intermetallic Ti8Mo2CoNi (I4/mmm, tetragonal); LDA; DOS near E_F (about ±0.4 eV) 1.417 states/eV per atom
BI3 (P63/m, hexagonal), at 8 gigapascals; rVV10; volume 27.6 Å^3/atom; vs expt.: BI3 (P63/m) at ambient pressure: volume 38.48 Å³/atom (diffraction)
NbTiRuC (P-6m2); r²SCAN; calculated density 7.998 g/cm³; nearest-neighbor distance averaged over all atoms 2.284 angstrom; cell parameter a 3.024 angstrom; c-axis length 13.31 angstrom; mean distance d_avg of the 3 nearest atoms from the Ti site 2.124 angstrom
B5PAsSb3 (R3m, rhombohedral); CHGNet 0.3.0 (machine-learned potential) (remark: without LO-TO splitting); highest optical phonon frequency at Γ 806 cm-1